Simulation summary

Rh7Al (Fm-3m, cubic) / rMS-RPBEl / V/N: 13.7 Å3/atom
VPd2Ni (P4/mmm, tetragonal) / HSE / elastic-constant Debye temperature T_D: 373.9 K
BaSr (P-6m2, hexagonal) / HSEsol / calculated bandgap: 0.00 eV
CaPb4Se2S3 (C2/m, monoclinic) / PET-OMat-S (machine-learned potential) / polycrystalline shear modulus in the Voigt-Reuss-Hill approximation: 26.52 GPa / Hill Young's modulus E_H: 67.43 GPa / maximum zone-centre phonon frequency ω_max of the modelled cell: 198.7 1/cm / alloy formation enthalpy from the I4/m parent compounds CaPb4S5 and CaPb4Se5: 7.677 meV atom⁻¹ / Voigt-Reuss-Hill Poisson ratio ν_VRH: 0.271 / v_L (polycrystal): 3.540 km s⁻¹
RuO2 (P42/mnm) / SevenNet-l3i5 (machine-learned potential) / V/N: 10.8 Å3/atom [lab value: volume = 10.45 Å³/atom (diffraction)]
CaBiS2Br (C2/m, monoclinic), +3% biaxial strain in the (010) plane / GW (G₀W₀@PBE) / calculated E_g^dir: 3.296 eV
BaPtSeO6 (P312, trigonal) / evGW@r2SCAN / calculated E_g^dir: 4.846 eV
ZnRuGa (Cmcm, orthorhombic) / MACE-MPA-0 (machine-learned potential) / ΔE_f: -0.18 eV per atom
NaICl2 (C2/c), +2% biaxial strain in the (001) plane / HSE / largest Na–ligand distance in the first coordination shell: 3.050 Å / (001) out-of-plane strain: -1.544 %
NaLiCdO2 (P3m1, trigonal), -3% biaxial strain in the (11-20) plane / r²SCAN / unit-cell edge length a: 3.328 Å / lattice parameter c: 6.047 Å / density ρ: 4.864 g cm⁻³ / mean distance to the closest neighbouring atom: 2.104 Å / minimum first-shell distance around O: 1.920 Å / largest O–ligand distance in the first coordination shell: 2.381 Å
Ba2InPO6 (Fm-3m, cubic), +2.25% biaxial strain in the (001) plane / GGA-PBEsol / V/N: 12.5 Å3/atom
Hf2S3Se (Pm, monoclinic) / rVV10 (remark: without LO-TO splitting) / highest optical phonon frequency at Γ: 311 1/cm